Calculated properties

HSE06 gives orthorhombic Na3AlP2 (Ibam, orthorhombic) a calculated bandgap of 2.2 eV.
Boltzmann equation in r2SCAN+rVV10 gives rhombohedral ordered Cd0.5Zn0.5Se0.5S0.5 (R3m, rhombohedral) a ratio of coherence conductivity κ_c to total lattice thermal conductivity κ_L at room temperature (BTE with the r2SCAN functional) of 0.79 %, a ratio of largest to smallest principal lattice thermal conductivity at room temperature from the phonon Boltzmann equation at the r²SCAN level of 1.12, a minimum over directions of the lattice thermal conductivity κ_l at room temperature from r2SCAN Boltzmann transport of 8.99 W/(m K), an average relative linewidth ⟨Γ/ω⟩ at room temperature from the r2SCAN phonon Boltzmann equation of 1.21 % and an average κ_L at room temperature (BTE, r2SCAN) of 9.71 W/(m K).
r2SCAN+rVV10 predicts that monoclinic Ba2Ag2Sn (C2/c, monoclinic) has a Drude plasma frequency for E ∥ a of 0.99 eV, an ω_p,b of 0.74 eV, an intraband plasma frequency for c-axis polarisation of 1.04 eV and a free-carrier plasma frequency along the direction where it is highest of 1.16 eV.
a calculation of effective masses (r2SCAN on HSE06's structure, without spin-orbit coupling) gives monoclinic AlNbO4 (C2/m) an electron density-of-states effective mass of 3.49 m_0, a valence-band DOS effective mass of 6.92 m_0, an average hole effective mass of 4.28 m_0, a smallest vertical gap to the next band up among states near the conduction band edge of 0.34 eV, a m*_e along the lightest axis of 0.69 m_0 and an abs(E_c↑ − E_c↓) of 0.00 eV.
Experiment gives Nd2S3 (Pnma) a density of 5.5 g/cm³ (orthorhombic). r2SCAN gives α-neodymium(III) sulfide a theoretical density of 5.35 g/cm^3 and an E_compound − E_competing phases of -54 meV/atom.
r2SCANh predicts that Ge2Sb2Se5 (P-3m1) has a calculated bandgap of 0.8 eV.
perturbation theory (r2SCAN) gives Zn3In2Se6 (R3) an ion-clamped dielectric constant passed to AMSET of 6.6.
r2SCAN gives monoclinic TiW2O8 (C2/c, monoclinic) a K_0 of 125 GPa.
Boltzmann equation in the hybrid HSE06 predicts that calcite-type GaBO3 (R-3c) has an off-diagonal fraction κ_OD/κ_L at room temperature from phonon Boltzmann transport at the HSE06 level of 2.57 %, a HSE06 Boltzmann-transport lattice thermal conductivity anisotropy (highest/lowest direction) at room temperature of 1.02, a HSE06 Boltzmann-transport lattice thermal conductivity κ_l along the poorest-conducting direction at room temperature of 15.54 W/(m K), an average fractional linewidth Γ/ω at room temperature from the HSE06 phonon BTE of 1.16 % and a HSE06 lattice thermal conductivity κ_lat at room temperature, averaged over x, y and z of 15.6 W/(m K).
r2SCAN+rVV10 predicts that monoclinic Mn4H7 (P21/m, monoclinic) has a K_0 of 71 GPa.
r2SCAN gives orthorhombic ordered Sn0.5Ge0.5O2 (Cmmm, orthorhombic) a calculated Kane energy at the minimum direct band gap of 0.00 eV.
r2SCAN+rVV10 gives the trigonal FeCo3Al2 (0001) surface (P-3m1, trigonal) a workfunction of 4.3 eV.
r2SCAN+U predicts that the (10-4) surface of Sr4Cu2O7 (P21/c) has a surface energy σ of 0.9 J/m2.
r2SCAN gives monoclinic ordered In0.125Ga0.875N (Cm, monoclinic) a K_0 of 187 GPa.
HSE06 gives monoclinic LaGaSe2 (Pm, monoclinic) a calculated smallest direct gap of 1.72 eV.
a model fitted to full electron-phonon transport (PBEsol, on bands fitted to HSE06's) gives tetragonal Zn4O3Se (I-42m, tetragonal) an optimized power factor S²σ for electron doping (directional mean, model calibrated on full matrix elements) of 5.8 μW/(cm K²).
strained cells' stresses (r2SCAN) gives tetragonal lanthanum silver oxysulfide (P4/nmm, tetragonal) an AMSET input longitudinal modulus of 130 GPa.
Boltzmann equation in r2SCAN, with Ag's mass set to 63.5 gives chalcopyrite silver aluminum telluride (temperature: 300, mass of: Ag, mass: 63.5) a r2SCAN Boltzmann-transport lattice thermal conductivity κ_lat at room temperature, averaged over x, y and z, with the mass of one element artificially changed of 2.35 W/(m K), a lattice thermal conductivity along the most conductive direction at room temperature (BTE, r2SCAN, atomic mass of one element changed) of 2.43 W/(m K), a lowest directional κ_L at room temperature (r2SCAN, phonon BTE, mass of one element altered) of 2.17 W/(m K), a ratio of maximum to minimum directional lattice thermal conductivity at room temperature from the Boltzmann transport equation with r2SCAN and an altered atomic mass for one element of 1.12, a κ_lat (avg., isotopically pure, 300 K, r2SCAN-BTE, mass of one element modified) of 2.36 W/(m K) and an average frequency-normalised phonon broadening at room temperature from Boltzmann transport in r2SCAN with a modified mass for one element of 2.06 %.
Experiment gives BaSiN2 (Cmce) a band gap of 4.1 eV (powder, diffuse reflectance). G0W0 with spin-orbit coupling gives orthorhombic BaSiN2 (Cmce, orthorhombic) a calculated bandgap of 4.6 eV.
r2SCAN predicts that hexagonal ScPdAl (P-62m, hexagonal) has a volume of 17 A^3/atom.
r2SCAN+U+rVV10 gives the tetragonal CsTlMnCl4 (110) surface (P4/nmm, tetragonal) a surface energy σ of 0.3 J/m2.
r2SCAN predicts that monoclinic AgPtO2 (P2/m, monoclinic) has a heat of formation of -0.5 eV per atom.
Boltzmann equation in r2SCAN+U predicts that mullite-type Bi2Fe4O9 has a proportion of κ_lat due to intermode phonon tunnelling at room temperature (Boltzmann transport, r²SCAN+U) of 12.23 % and a mean relative phonon linewidth at room temperature (r2SCAN+U) of 3.0 %.
Boltzmann equation in r2SCAN predicts that tetragonal ordered BeSn0.5Ge0.5P2 (I-4, tetragonal) has a ratio of coherence conductivity κ_c to total lattice thermal conductivity κ_L at room temperature (BTE with the r2SCAN functional) of 0.15 %, a ratio of largest to smallest principal lattice thermal conductivity at room temperature from the phonon Boltzmann equation at the r²SCAN level of 1.16, a minimum over directions of the lattice thermal conductivity κ_l at room temperature from r2SCAN Boltzmann transport of 35.73 W/(m K), an average relative linewidth ⟨Γ/ω⟩ at room temperature from the r2SCAN phonon Boltzmann equation of 0.26 % and an average κ_L at room temperature (BTE, r2SCAN) of 39.44 W/(m K).
r2SCAN gives orthorhombic Ca2BiMnO6 (Cmc21, orthorhombic) a heat of formation of -2.3 eV per atom.
the bands' velocities (r2SCAN, with PBEsol's spin-orbit correction) predicts that hexagonal ScHf3 (P63/mmc, hexagonal) has an ω_p (r2SCAN + SOC correction, if any) of 3.07 eV.
r2SCAN gives the (121) surface of Sc2Ge3 (Immm) a workfunction of 4.0 eV.
In the lab, ZnSnO3 (R-3) shows an optical gap of 3.7 eV (at an unstated temperature, by optical absorption). HSE06 gives ilmenite-type ZnSnO3 (R-3) a calculated bandgap of 3.4 eV.
Experiment gives YVO4 (I41/amd) a thermal conductivity of 8.9 W/(m K) (in the basal plane, 295 K, quasi-one-dimensional flash method) and a thermal conductivity of 9.5 W/(m K) (single crystal, along c, undoped, approximate literature average). r2SCAN gives scheelite-type yttrium orthovanadate (I41/a, tetragonal) a lattice contribution to the thermal conductivity along a at room temperature (Boltzmann transport, r2SCAN functional) of 8.00 W/(m K), a phonon thermal conductivity along b at room temperature from r²SCAN Boltzmann transport calculations of 8.00 W/(m K), a c-axis phonon thermal conductivity κ_ph at room temperature (Boltzmann transport equation, r²SCAN meta-GGA) of 6.43 W/(m K), a phonon mean-free-path at a normalised accumulated thermal conductivity of 0.5 at room temperature (Peierls–Boltzmann equation, r²SCAN) of 24.6 nm, an isotopically pure average lattice thermal conductivity at room temperature (r2SCAN, BTE) of 7.48 W/(m K) and a four-phonon contribution to the total scattering rate of heat-carrying phonons at room temperature (BTE, r2SCAN) of 3.2 %.
r2SCAN+rVV10 gives the tetragonal dysprosium fluorosulfide (001) surface (P4/nmm, tetragonal) a surface energy σ of 0.7 J/m2.
HSE06 gives orthorhombic Pb7TiO16 (Immm, orthorhombic) a calculated bandgap of 1.0 eV.
r2SCAN gives La3Cu2Ge4 (C2/m) a K_0 of 83 GPa.